{"compound": "monoclinic ZrPtS3Se", "space_group": "Cm, #8", "method": "r²SCAN+D3(BJ)", "volume [A^3/atom]": 21.5}
{"compound": "stannite Cu2CdSnSe4", "space_group": "I-42m", "system": "-3.6% biaxial strain in the (100) plane", "method": "r²SCAN", "c [angstrom]": 11.06, "density [g/cm^3]": 5.857, "nearest-neighbor distance averaged over all atoms [angstrom]": 2.452, "shortest Se–X distance (X in the first shell) [angstrom]": 2.401, "longest Se bond length in the first coordination shell [angstrom]": 2.645, "relative change in the (100) interplanar spacing [%]": 4.702, "expt.": "unstrained Cu2CdSnSe4 (tetragonal, I-42m): c = 11.39 Å, density 5.75 g/cm³ (experimental)"}
{"compound": "orthorhombic barium trisulfide", "space_group": "Aea2, #41", "system": "+1.2% uniaxial strain along [010]", "method": "r²SCAN", "static k value": 9.1}
{"compound": "K3P", "space_group": "P6/mmm", "method": "PET-OMat-S (machine-learned potential)", "volume [A^3/atom]": 47.6}
{"compound": "tetragonal ZnGa2SnAs4", "space_group": "I-42m, #121", "system": "on the lattice of CdGa2SnAs4", "method": "r²SCAN0", "theoretical VBM–CBM gap [eV]": 1.35}
{"compound": "RuB2", "space_group": "Pmmn", "system": "+1% biaxial strain in the (100) plane, other dimensions held", "method": "MACE-MPA-0 (machine-learned potential)", "lowest zone-center optical phonon frequency (negative if imaginary) [cm⁻¹]": 138.9}
{"compound": "TiTaO4", "space_group": "I41md", "method": "r²SCAN", "remark": "doubtful: the gap is so narrow that the bands may be crossed or inverted", "theoretical VBM–CBM gap [eV]": 0.07}
{"compound": "orthorhombic NiGe", "space_group": "Pnma", "method": "r²SCAN", "a [angstrom]": 5.320, "cell parameter along the b axis [angstrom]": 3.440, "c [angstrom]": 5.809, "density [g/cm^3]": 8.204, "nearest-neighbor distance averaged over all atoms [angstrom]": 2.324, "expt.": "a = 5.4, b = 3.45, c = 5.85 Å (powder, X-ray diffraction, on the paper's own axes)"}
{"compound": "orthorhombic PbGeSi4", "space_group": "Imm2, #44", "method": "LDA", "volume [A^3/atom]": 22.6}
{"compound": "Na3Sr3AsSb2", "space_group": "P-62m", "method": "LDA", "theoretical VBM–CBM gap [eV]": 1.09}
{"compound": "MgBe2ZnSe2S2", "space_group": "P2", "method": "mBEEF", "remark": "doubtful: the cell isn't fully relaxed", "formation energy per atom [eV per atom]": -1.03}
{"compound": "cubic Fr2AgGaF6", "space_group": "Fm-3m, #225", "method": "GGA-PBEsol", "orientationally averaged electronic relative permittivity ε_r,∞": 2.877, "directionally averaged long-wavelength refractive index": 1.696, "extraordinary minus ordinary refractive index": 0.000}
{"compound": "orthorhombic ScGaN2", "space_group": "Pmc2_1, #26", "system": "on the lattice of ScAlN2", "method": "RS-DDH", "theoretical min. direct gap [eV]": 2.640}
{"compound": "rhombohedral Mo3W3Pt2", "space_group": "R32, #155", "method": "HSE", "remark": "without LO-TO splitting", "highest Γ-point phonon frequency [cm⁻¹]": 254}
{"compound": "hexagonal CuCNTe", "space_group": "P6_3mc, #186", "method": "vdW-DF2", "electron band mass [m₀]": 0.92}
{"compound": "hexagonal Ta2TiN3", "space_group": "P6_3/mmc, #194", "method": "r²SCAN", "N(E) within ~0.4 eV of E_F [states/eV per atom]": 0.433}